{"compound": "Ag2AcScSe4 (silver actinium scandium selenide)", "space_group": "#10", "method": "r2SCAN+SOC", "formation energy [eV per atom]": -1.29}
{"compound": "Cd2ZnS3 (cadmium zinc sulfide)", "space_group": "#186", "method": "vdW-DF-cx", "remark": "doubtful: it includes the strain energy of another functional's geometry", "formation energy [eV per atom]": -0.75}
{"compound": "ordered TlGaSe1.5Te0.5", "space_group": "#160", "method": "rev-vdW-DF2", "remark": "doubtful: it includes the strain energy of another functional's geometry", "formation energy [eV per atom]": -0.26}
{"compound": "AuSCl", "space_group": "#2", "method": "DFT-LDA", "formation energy [eV per atom]": -0.26}
{"compound": "ordered In0.8Al0.2Sb", "space_group": "#119", "method": "PBEsol+SOC", "remark": "doubtful: it includes the strain energy of another functional's geometry", "formation energy [eV per atom]": -0.07}
{"compound": "CdHgZn3S5", "space_group": "Imm2", "method": "PET-OMAD-S (machine-learned potential)", "formation energy [eV per atom]": -0.65}
{"compound": "PbNbP2O8", "space_group": "#12", "method": "SevenNet-0 (machine-learned potential)", "formation energy [eV per atom]": -2.20}
{"compound": "D019 TiAl3", "method": "PET-OMat-S (machine-learned potential)", "formation energy [eV per atom]": -0.33, "observed": "TiAl3 (DO22, I4/mmm): formation enthalpy -146.4 kJ/mol (298 K)"}
{"compound": "SnSi5P6", "space_group": "#8", "method": "r2SCAN+rVV10", "formation energy [eV per atom]": -0.12}
{"compound": "intermetallic SrMgIn2", "space_group": "#225", "method": "DFT (PBEsol)", "formation energy [eV per atom]": -0.32}
{"compound": "ordered In0.25Al0.75P0.5As0.5", "space_group": "#8", "method": "MACE-MPA-0 (machine-learned potential)", "formation energy [eV per atom]": -0.46}
{"compound": "Ca3MgC8", "space_group": "Immm", "method": "AM05", "remark": "doubtful: it includes the strain energy of another functional's geometry", "formation energy [eV per atom]": 0.27}
{"compound": "beta-Nb2C", "method": "r2SCAN+SOC", "formation energy [eV per atom]": -0.61, "observed": "Nb2C (Mo2C type, hexagonal, P63/mmc): formation enthalpy -190 kJ/mol (298 K)"}
{"compound": "La3In2Ge", "space_group": "P-3m1", "method": "optPBE-vdW", "formation energy [eV per atom]": -0.59}
{"compound": "Hf2GaN (hafnium gallium nitride)", "space_group": "#194", "method": "MACE-MPA-0 (machine-learned potential)", "formation energy [eV per atom]": -1.13}
{"compound": "intermetallic Pt2Al", "space_group": "#36", "method": "r2SCAN+rVV10", "formation energy [eV per atom]": -0.70, "observed": "Pt2Al (Pmma): formation enthalpy -264 kJ/mol (quoted from the de Boer 1988 and Pretorius 1991 compilations)"}
{"compound": "Sb2ZrO5", "space_group": "#36", "method": "r2SCAN meta-GGA", "formation energy [eV per atom]": -2.19}
{"compound": "Ca2O2BrCl", "space_group": "C2/m", "method": "HSE06+D3(BJ)", "formation energy [eV per atom]": -2.33}
{"compound": "intermetallic ScAg5", "space_group": "#216", "method": "r2SCAN meta-GGA", "formation energy [eV per atom]": -0.04}
{"compound": "tetragonal CaWO4", "method": "r2SCAN-L", "formation energy [eV per atom]": -2.80, "observed": "formation enthalpy -1641 kJ/mol, or -2.835 eV/atom (tetragonal)"}
{"compound": "ordered ScIn0.5Al1.5Sb3", "space_group": "#6", "method": "DFT-LDA", "remark": "doubtful: it includes the strain energy of another functional's geometry", "formation energy [eV per atom]": -0.27}
{"compound": "IrCuAl6", "space_group": "P4/mmm", "method": "PET-MAD-S 1.6 (machine-learned potential)", "formation energy [eV per atom]": -0.32}
{"compound": "ordered ScSe0.5S0.5", "space_group": "#194", "method": "PET-OMat-S (machine-learned potential)", "formation energy [eV per atom]": -1.79}
{"compound": "intermetallic TiAg2In", "space_group": "#225", "method": "PET-OMAD-S (machine-learned potential)", "formation energy [eV per atom]": -0.04}